DFT results

Compound	Symmetry	System	Method	Remark	Result	experiment
SrSnS2	Pmn21	(110) surface, 11.7 Å film	HSE12	-	calculated direct gap Eg,dir 1.083 eV	-
Ba3Si2GeO9	R-3m	-	DFT-PBEsol	-	single-crystal elastic constant C33 373.8 GPa; single-crystal elastic constant C44 64.71 GPa; highest Γ-point phonon frequency of the simulation cell 707.6 cm⁻¹; Poisson's ratio from the Hill-averaged bulk and shear moduli 0.242; speed of sound (longitudinal, polycrystalline) 6.335 km/s; vt (polycrystal) 3.694 km/s	-
Fe₃Pd₂Pt₂Ni₂	Cm	-	DFT-r2SCAN	-	heat of formation -0.19 eV per atom	-
TiAu₈	I4/mmm	-	PET-OMat-S (machine-learned potential)	-	single-crystal elastic constant C44 24.87 GPa; highest Γ-point phonon frequency of the simulation cell 182.9 cm⁻¹; Poisson's ratio from the Hill-averaged bulk and shear moduli 0.437; speed of sound (longitudinal, polycrystalline) 3.031 km/s; vt (polycrystal) 1.014 km/s; θD from the mean sound velocity 131.6 K	-
Sc3Sb2S	P-3m1	neutral Sb-on-Sc antisite (next to 6 Sb), 24-atom cell, from the pure elements	AM05	doubtful: it includes the strain energy of another functional's geometry	defect formation enthalpy ΔHf 3.02 eV	-
La₅As₄Bi	I4/mmm	-	DFT-PBEsol	-	heat of formation -1.41 eV per atom	-
anti-PbCl2-type Rb₂Te	-	(010) surface plane, 11.0 Å thick film	DFT-PBEsol	-	ionization energy 3.28 eV	Rb2Te (phase not stated): ionisation energy = 3.7 eV (photoemission threshold)
Fe₉Se₇S	F4̄3m	-	DFT-HSE06	doubtful	maximum atom-resolved spin moment 3.159 μB	-
SrAg₃Ga₂	C2/m	(110) surface plane, 8.2 Å thick film	DFT-r2SCAN	-	calculated electronic band gap 0.00 eV	-
scheelite-type BaMoO₄	I4₁/a	Si-on-O substitution, 1-in-16 replacement	HSEsol	-	calculated maximum gap around the Fermi energy 2.501 eV; calculated energy of the lowest unoccupied state relative to the highest occupied state 1.777 eV	undoped BaMoO4 (I41/a): band gap = 4.43 eV (Urbach fit of absorption edge)
VNICl₃	P1̄	ultrathin sheet, 2 monolayers	rev-vdW-DF2	doubtful	hole conductivity effective mass (directional harmonic mean) 1.675 m_0	-
Ru₂Co₃Ni₅Ag₆	P1	-	PET-OMat-S (machine-learned potential)	-	bulk elastic modulus 139 GPa	-
MgScZnIn	F-43m	(110) surface, 21.6 Å film	DFT-PBEsol	-	surface energy σ 0.96 J/m²	-
W₄Rh₅Zn	P4/mmm	(110) surface plane, 5.8 Å thick film	DFT-PBEsol	-	density of electronic states g(E) within roughly 0.2 eV on either side of the Fermi level 0.908 states/eV per atom	-
VMnAl₂	F4̄3m	(110) surface plane, 8.3 Å thick film	DFT-PBEsol	doubtful	surface energy σ 2.20 J/m²	-
Ba2Cu3O5	Immm	(010) surface, 5.9 Å film	DFT-HSE06	doubtful: it includes the strain energy of another functional's geometry	surface energy σ 0.73 J/m²	-
TiGeO₄	Cmmm	Al-on-Ge substitution, 1-in-4 replacement	DFT-HSE06	-	calculated maximum gap around the Fermi energy 2.800 eV; calculated energy of the lowest unoccupied state relative to the highest occupied state 0.000 eV	-
Sc₂AsSe	-	(112̄0) slab, ~10 Å slab cut parallel to {110} of the cubic parent structure, with Bi occupying the outermost Sc sites	DFT-r2SCAN	-	work function 3.65 eV	-
InBiTe2	R-3m	(11-20) surface, 9.0 Å film	LDA (VWN)	doubtful: it includes the strain energy of another functional's geometry	surface energy σ 0.41 J/m²	-
LaYAgAl	F4̄3m	(110) surface plane, 7.8 Å thick film	DFT-r2SCAN	doubtful	density of electronic states g(E) within roughly 0.2 eV on either side of the Fermi level 0.797 states/eV per atom	-
cubic perovskite KTaO₃	-	Li-on-Ta substitution, 1-in-8 replacement	DFT-r2SCAN	-	total magnetic moment per cell 4 μB; maximum atom-resolved spin moment 0.450 μB	-
NaHClBr	Cm	(010) surface plane, 6.6 Å thick film	DFT-HSE06	-	surface energy σ 0.13 J/m²	-
In₂Ga₅P₂As₅	Imm2	neutral P antisite on the In site (next to 4 As), 28-atom host supercell	DFT-HSE06	-	calculated maximum gap around the Fermi energy 0.696 eV; calculated energy of the lowest unoccupied state relative to the highest occupied state 0.696 eV	-
W₂RuPt	I4/mmm	(100) surface plane, 5.8 Å thick film	DFT-r2SCAN	-	surface energy σ 3.49 J/m²	-